DFT results

[r²SCAN] Cu₂YBaO₅ (space group P4/mmm): lattice parameter a = 3.862 Å, unit-cell parameter c = 7.448 Å, density ρ = 6.478 g/cc, mean nearest-neighbour distance = 2.096 Å, minimum first-shell coordination distance d_min of Cu = 1.957 Å, maximum distance from Cu to its first-shell neighbors = 2.000 Å
[r2SCAN+rVV10] Sn₃CdO₄ (space group Pmm2), P = 4.5 GPa: near-Fermi-level density of states (DOS, window half-width ≈ 0.2 eV) = 0.094 states/eV per atom
[GFN1-xTB (tight binding)] Si₂CGe (space group P3m1), biaxially strained by -1.5% in the (0001) plane: near-Fermi-level density of states (DOS, window half-width ≈ 0.4 eV) = 0.108 states/eV per atom, strain-induced change in total energy = 5.442 meV atom⁻¹, avg. in-plane stress (+ = tension) = -3.337 GPa
[PET-OMat-S (machine-learned potential)] Al₃CuCo₂W₂ (space group Pmmm), biaxially strained by +1.5% in the (100) plane (remark: doubtful: it relaxed to a cell whose proportions differ from the given one's by over 8%): strain-induced change in total energy = 1.124 meV atom⁻¹, avg. in-plane stress (+ = tension) = 0.668 GPa
[PBEsol] TiZr₂C (space group P6₃/mmc), biaxially strained by +1.6% in the (0001) plane: V/N = 17.2 Å³ per atom
[CHGNet 0.3.0+D3(BJ) (machine-learned potential)] NbTaYLaO₈ (space group P2), biaxially strained by +1.5% in the (001) plane: V/N = 13.3 Å³ per atom
[RPBE+D3] Bi₂Te₃ (space group R3̄m): computed band gap Eg = 0.36 eV; vs experiment: band gap 0.15 eV (rhombohedral tetradymite, spectroscopy)
[PET-OMAD-S (machine-learned potential)] MoTiN₂ (space group P6̄m2): lowest zone-centre optic mode frequency (negative when imaginary) = 229.6 1/cm
[LDA] ordered Pd₂Ge₀.₅Si₀.₅ (space group P6̄m2): near-Fermi-level density of states (DOS, window half-width ≈ 0.2 eV) = 0.520 states/eV per atom
[PBE+D3(BJ)] ordered In₀.₇₅Ga₀.₂₅Te₀.₅Se₀.₅ (space group P3m1), +1% [11̄00] uniaxial strain: strain-induced change in total energy = 0.423 meV atom⁻¹, uniaxial stress (tension positive) = 0.543 GPa
[MACE-MPA-0 (machine-learned potential)] Co₃RhRu₂Ta₂ (space group C2/m): lowest zone-centre optic mode frequency (negative when imaginary) = 40.57 1/cm
[PBE] HfVS4 (space group P-4m2): formation energy per atom = -1.02 eV atom⁻¹
[PBEsol] Co₂NiPt (space group C2/m): near-Fermi-level density of states (DOS, window half-width ≈ 0.2 eV) = 1.060 states/eV per atom, average band velocity magnitude at EF = 2.956 10⁵ m/s, DOS spin polarization near EF = -67.43 %, highest spin moment of any atom = 1.748 Bohr magnetons, isotropically averaged Drude plasma energy = 5.842 eV, ρ × λ (directional average) = 7.050 10⁻¹⁶ Ω m²
[PBE0@PBE] W₂InAgO₈ (space group P2/c), biaxially strained by -0.8% in the (001) plane: computed min. direct gap = 4.679 eV; vs experiment: W2InAgO8 (P2/c): band gap 3.12 eV (nanostructure, UV-vis diffuse reflectance)
[r2SCAN+rVV10] Se (space group P3₁21): Voigt–Reuss–Hill shear modulus = 11.19 GPa, Hill-averaged Young's modulus = 28.41 GPa, relative energy E_rel (reference: P3221 structure) = 0.00 meV atom⁻¹, ν_VRH = 0.270; vs experiment: shear modulus 6.46 GPa (gray), Young's modulus 24 GPa, Poisson's ratio 0.27
[PBEsol] β-CuCl: formation energy per atom = -0.41 eV atom⁻¹; vs experiment: CuCl (F-43m): formation enthalpy -136 kJ/mol, or -0.7048 eV/atom (298.15 K)